- WMo3Te8 (P-6m2): LDA average volume per atom 24.5 Å³/atom
- Ti (I4/mmm): CHGNet 0.3.0 (machine-learned potential) average volume per atom 17.5 Å³/atom [observed: Ti (P63/mmc): volume = 17.66 Å³/atom (diffraction)]
- ScGaAl2N4 (P-42m): PBE average volume per atom 12.0 Å³/atom
- Co3Ni2Si10 (C2/m): GFN1-xTB (tight binding) average volume per atom 14.1 Å³/atom
- ScGaN2 (R-3m): PBE average volume per atom 10.6 Å³/atom
- CsAgF2 (P4/mmm): PET-MAD-S 1.6 (machine-learned potential) average volume per atom 21.2 Å³/atom
- SrTiO3 (Amm2): PBE+U (remark: doubtful) average volume per atom 12.4 Å³/atom [observed: SrTiO3 (Pm-3m): volume = 11.91 Å³/atom (diffraction)]
- Pb2FeGe2O7 (P-421m): PBE+U average volume per atom 16.3 Å³/atom
- NbTi3Si4 (Pmmm): PET-OMAD-S (machine-learned potential) average volume per atom 14.5 Å³/atom
- MoN (P63/mmc), +1.6% uniaxial strain along [0001]: PBEsol average volume per atom 9.9 Å³/atom [observed: unstrained MoN (P63mc): volume = 10.01 Å³/atom (diffraction)]
- WP2 (C2/m), +1% uniaxial strain along [001]: PBEsol average volume per atom 14.5 Å³/atom [observed: unstrained WP2 (C2/m): volume = 14.60 Å³/atom (diffraction)]
- ScCuCr2S4 (P4/mmm), at 2.5 gigapascals: PBE average volume per atom 16.1 Å³/atom
- MgS (P63mc), -2% biaxial strain in the (0001) plane: PBEsol average volume per atom 22.0 Å³/atom [observed: unstrained MgS (Fm-3m): volume = 17.61 Å³/atom (diffraction)]
- RbAu3O2 (P-3m1): PBE average volume per atom 26.9 Å³/atom
- InGa4As5 (I-4): revTPSS average volume per atom 23.9 Å³/atom
- NiSi (Pmmn), +1.5% strain applied along the [010] axis: PBEsol average volume per atom 11.3 Å³/atom [observed: unstrained NiSi (Pnma): volume = 12.10 Å³/atom (diffraction)]